According to DFT (PBEsol), CoRu₄WMo₂ (C2/m, No. 12) (at 10 GPa) has a computed band gap of 0.00 eV.
According to GW (G₀W₀@r²SCAN), Sc₃LaAs₄Se₄ (Pm, No. 6) has a computed band gap of 0.42 eV.
According to DFT (PBEsol), Mn2Al5Ga (Pbam) (remark: not the ground state) has a computed band gap of 0.00 eV.
According to hybrid DFT (HSE06), CoMn₂S₂O₄ (Cm, No. 8) (+0.8% uniaxial strain along [010]) has a computed band gap of 0.00 eV.
At the DFT (LDA) level, CuPd₃Mg₄ (Fmmm, No. 69) shows a computed band gap of 0.00 eV.
At the DFT (r2SCAN) level, ordered ZnSe₀.₂Te₀.₈ (I4̄, No. 82) shows a computed band gap of 1.75 eV.
At the vdW-DF3-opt1 level, PdGa2F8 (C2/m) (remark: doubtful: a missing or small moment may come from starting with too little spin, or none) shows a computed band gap of 0.37 eV.
In experiments on Bi2GeO5 (orthorhombic, Cmc21), the optical gap is 3.35 eV (powder, nanostructure, from absorption edge near 370 nm, nanosheet microflowers, UV-vis diffuse reflectance). According to DFT (LDA), Bi2GeO5 (Cmc21) has a computed band gap of 2.34 eV.
At the PBEsol+DMFT level, AlSn₅Co₆ (Cmmm, No. 65) (+1.2% biaxial strain in the (010) plane) shows a computed band gap of 0.00 eV.
According to WC, ordered Mg₀.₅Zn₀.₅Se₀.₅Te₀.₅ (R3m, No. 160) has a computed band gap of 0.40 eV.
Measurements on unstrained CuGaTe2 (I-42d) find a band gap of 1.24 eV (at about 300 K). According to hybrid DFT (HSE06), chalcopyrite copper gallium telluride (+3% uniaxial strain along [100], other dimensions held) has a computed band gap of 1.18 eV.
According to DFT (r2SCAN), Mo2FeB2 (P4/mbm) (+1.6% biaxial strain in the (110) plane) has a computed band gap of 0.00 eV.